Simulation summary

Calculations on As2GaIn2Sb (I-4m2, tetragonal) with optB86b-vdW (remark: doubtful: it includes the strain energy of another functional's geometry) yield a formation energy of -0.1 eV per atom.
With DFT (PBEsol), we obtain for the Nb(Te) defect in a sheet of S4TeZr (1 in 6) a net spin moment of the cell of 1 μB and a largest spin moment on one atom of 0.417 μB.
With vdW-DF-cx, we obtain for a sheet of ZrSe2 (R-3m) (4 layers) an ionization potential of 5.7 eV. Measurements on ZrSe2 (P-3m1) find an ionisation energy of 6.12 eV (single crystal, (001) face, photoemission).
With HSE12, we obtain for the K(Ba) defect (site 2 of 2) in Ba6F2NO3 (C2/m, monoclinic) (1 in 18) a density of states within about 0.4 eV of the Fermi level of 0.145 states/eV per atom.
Calculations on a nanosheet of ordered PdTeSe0.5S0.5 (P3m1, trigonal) (2 layers) with HSE06+D3(BJ) yield a theoretical band gap of 0.0 eV.
With DFT (LDA), we obtain for the Ru(Ir) defect (4-fold site) in B2Ir5Sc2V (P4/mbm, tetragonal) (1 in 20) (remark: doubtful) a net spin moment of the cell of 1 μB.
With DFT (LDA), we obtain for cubic CNb a density of states within about 0.4 eV of the Fermi level of 0.357 states/eV per atom.
Calculations on the neutral V(W) defect in NbO-type NW (48-atom cell, N-rich) with MACE-MPA-0 (machine-learned potential) yield a formation energy of 1.4 eV.
With optPBE-vdW, we obtain for Cu2Ga2LaMg (C2/m, monoclinic) a density of states within about 0.4 eV of the Fermi level of 0.581 states/eV per atom.
Calculations on the Co(Pt) defect in Ir3LaPt2 (P6/mmm, hexagonal) (1 in 12) with DFT (r2SCAN) yield a density of states within about 0.4 eV of the Fermi level of 0.798 states/eV per atom, a spin polarisation near the Fermi level of -6.50 %, a net spin moment of the cell of 1.896 μB and a largest spin moment on one atom of 1.934 μB.
With optB88-vdW, we obtain for the neutral Ag(i) defect in Ag3AlCa2Sn4 (P-4m2, tetragonal) (30-atom cell) a density of states within about 0.4 eV of the Fermi level of 0.231 states/eV per atom.
With r2SCAN+D3(BJ), we obtain for the neutral Cu(i) defect in K2Te2Zn (C2/c, monoclinic) (30-atom cell, from the pure elements) a formation energy of 2.4 eV.
Calculations on Ag4ZnCdSi2S4Se4 (P1) with hybrid DFT (HSE06) yield a hole mass (harmonic mean over directions) of 0.969 m_e and an energy of mixing from Ag2ZnSiS2Se2 and Ag2CdSiS2Se2 in the C2 structure of 4.371 meV/atom.
With DFT (LDA), we obtain for the (11-20) surface of Ta2CN (P3m1) (8.1 Å film) a density of states within about 0.2 eV of the Fermi level of 0.448 states/eV per atom.
Calculations on the (010) facet of Cu2InS2Se (Cc, monoclinic) (5.8 Å film) with DFT (LDA) (remark: doubtful: it includes the strain energy of another functional's geometry) yield a surface energy of 0.8 J/m².
Calculations on GeInLa6Pb (P-6, hexagonal) with vdW-DF-C09 yield a density of states within about 0.4 eV of the Fermi level of 1.266 states/eV per atom.